r2SCAN+rVV10 gives a (213̄0) slab of LaSb (lanthanum monoantimonide) in P6₃/mmc, no. 194 an ionization potential of 3.92 eV.
r2SCAN+U predicts that the (010) surface of Li2FeAlO4 in Pc has an ionization potential of 5.72 eV.
r2SCAN+rVV10 predicts that CdZnSn₂N₄ (010) in Pc, no. 7 has an ionization potential of 5.15 eV.
r2SCAN gives Al₅P₃Te₃ (010) in Cc, no. 9 an ionization potential of 4.87 eV.
r2SCAN gives CsGaTiO₄ (100) in Pna2₁, no. 33 an ionization potential of 5.77 eV.
r2SCAN predicts that the (11-20) surface of Be6BN4 in P3m1 has an ionization potential of 3.22 eV.
r2SCAN gives Ba₃Sn₂O₇ (001) in I4/mmm, no. 139 an ionization potential of 3.89 eV.
r2SCAN+rVV10 gives chalcopyrite CGSe (110) in I4̄2d, no. 122 an ionization potential of 5.30 eV.
r2SCAN+rVV10 gives a (110) slab of NaNO₃ (nitrate of soda) in P2₁/m, no. 11 an ionization potential of 6.95 eV.
r2SCAN gives TlSc₃O₅ (100) in Pnma, no. 62 an ionization potential of 5.37 eV.
r2SCAN predicts that Be₄GeN₄ (001) in P4₂/nmc, no. 137 has an ionization potential of 4.88 eV.
r2SCAN gives Cs₃Ga₃Te₂S₄ (010) in C2/c, no. 15 an ionization potential of 4.69 eV.
r2SCAN gives a (001) slab of SrBeF₄ (strontium tetrafluoroberyllate) in I4₁/a, no. 88 an ionization potential of 8.75 eV.
r2SCAN+rVV10 predicts that the (010) surface of As2TeS2 in P21/c has an ionization potential of 5.60 eV.
r2SCAN+U gives high-pressure orthorhombic tungsten(IV) oxide (111) an ionization potential of 5.50 eV.
r2SCAN gives a (010) slab of EuB₂O₄ (europium(II) metaborate) in P2₁/c, no. 14 an ionization potential of 2.13 eV.
r2SCAN+rVV10 predicts that CuInZrSe₂S (010) in Cmcm, no. 63 has an ionization potential of 4.68 eV.
r2SCAN+rVV10 gives a (0001) slab of ZnSnP₂ (zinc tin diphosphide) in R3̄m, no. 166 an ionization potential of 5.27 eV. In experiments on ZnSnP2 (I-42d), the ionisation energy is 5.2 eV.
r2SCAN predicts that tetragonal yttrium oxide fluoride (101) has an ionization potential of 6.28 eV.
r2SCAN predicts that the (110) surface of Na3CrO4 in Pmn21 has an ionization potential of 2.38 eV.
r2SCAN predicts that the (001) surface of MgZrN2 in I41/amd has an ionization potential of 4.06 eV.
r2SCAN gives AgZn₂GaO₄ (101) in I4̄2m, no. 121 an ionization potential of 5.86 eV.
r2SCAN+rVV10 gives BiInS₃ (100) in P2₁/m, no. 11 an ionization potential of 6.27 eV.
r2SCAN predicts that Ba₈Hf₃Sb₄O₂₄ (100) in Pm3̄m, no. 221 has an ionization potential of 5.97 eV.
r2SCAN+rVV10 gives GaAlSe₃ (001) in I4₁/amd, no. 141 an ionization potential of 5.70 eV.
r2SCAN+D4 predicts that Sc₃Ta₂S₁₀ (001) in P1̄, no. 2 has an ionization potential of 6.39 eV.
r2SCAN gives HgSi₂O₄ (0001) in R3̄m, no. 166 an ionization potential of 5.71 eV.
r2SCAN predicts that Be₂Sn₃Se₃S₃Cl₄ (001) in P1̄, no. 2 has an ionization potential of 6.46 eV.
r2SCAN predicts that Ba₂HfZrN₄ (001) in Pmma, no. 51 has an ionization potential of 2.09 eV.
r2SCAN+rVV10 gives the (01-12) surface of BaCN2 in R-3m an ionization potential of 4.00 eV.
r2SCAN gives KBaScMoO₆ (101̄0) in P6₃mc, no. 186 an ionization potential of 4.86 eV.
r2SCAN+rVV10 gives a (133̄) slab of HgV₂O₆ (mercury(II) metavanadate) in P1̄, no. 2 an ionization potential of 8.70 eV.